Simulation summary

Formula & Space group & Case & Method & Remark & Result & measured \\
\hline
LaO & #225 & in the unit cell of CeO & DFT (PBEsol) & - & mean distance to the nearest neighbour 2.457 Å; mean distance from the La site to its 6 nearest neighbours 2.457 Å & - \\
rock-salt InN & - & - & DFT (PBEsol) & - & density 8.562 g/cm³; mean distance to the nearest neighbour 2.320 Å; lattice constant a 4.641 Å; mean distance from the N site to its 6 nearest neighbours 2.320 Å & InN (wurtzite, P63mc): density 6.88 g/cm³ (300 K) \\
Ga$_4$P$_3$As & #38 & - & PBE0@PBE & - & theoretical smallest direct gap 2.622 eV & - \\
WMoN$_2$ & #164 & +1% [0001] uniaxial strain & DFT (PBEsol) & - & density of states within about 0.2 eV of the Fermi level 0.447 states/eV per atom; mean Fermi velocity 7.297 10⁵ m/s; energy relative to the unstrained cell 2.015 meV/atom; uniaxial stress, positive in tension 6.607 GPa & - \\
In$_4$PSb$_3$ & #156 & +1.6% biaxial strain parallel to (0001) & DFT-LDA & - & density of states within about 0.2 eV of the Fermi level 0.065 states/eV per atom & - \\
MoCSi & #107 & +1.6% biaxial strain parallel to (001) & PET-OMat-S (machine-learned potential) & - & volume 12.9 Å³ per atom & - \\
Mn$_2$FePd$_9$ & #123 & - & SevenNet-0 (machine-learned potential) & - & elastic constant C44 56.27 GPa & - \\
CdSc$_2$O$_4$ & #227 & - & SevenNet-0 (machine-learned potential) & - & lowest optical phonon at the zone centre (negative if imaginary) 113.6 cm⁻¹ & - \\
K2WCl6 & Fm-3m & -0.5% biaxial strain in the (001) plane & rev-vdW-DF2 & - & density of states within about 0.2 eV of the Fermi level 1.113 states/eV per atom & - \\
Ti$_2$PtPdSi$_2$ & #31 & +2.4% [001] uniaxial strain & r2SCAN meta-GGA & - & volume 14.9 Å³ per atom & - \\
BaSrTi$_2$O$_6$ & #107 & [001], [100] shear strain component = +4.5% & DFT (PBE) & - & theoretical smallest direct gap 2.195 eV & BaSrTi2O6 (alloy, Pm-3m): smallest direct gap 3.96 eV (film, optical transmittance) \\
Sr$_2$MnFeO$_6$ & #123 & [110], [001] shear strain component = +0.75% & DFT (PBEsol) & - & mean distance to the nearest neighbour 2.051 Å; shortest distance from Mn to its first shell of neighbours 1.897 Å; longest distance from Mn to its first shell of neighbours 1.906 Å & - \\
MnTe & P63/mmc & -1% biaxial strain in the (0001) plane & AM05 & - & volume 21.2 Å³ per atom & unstrained MnTe (Fm-3m): volume 26.73 Å³/atom (diffraction) \\
SrBiTe$_2$F & - & freestanding sheet & DFT-LDA & doubtful: it includes the strain energy of another functional's geometry & energy of formation -1.59 eV per atom & - \\
Sr$_2$ZrRuO$_6$ & #87 & external pressure of 4.5 GPa & DFT (PBEsol) & - & volume 12.5 Å³ per atom & - \\
SnSi$_6$C$_7$ & #160 & biaxially strained by +3% in the (0001) plane, cell otherwise fixed & GFN1-xTB (tight binding) & - & mean electron mass 0.69 electron masses & - \\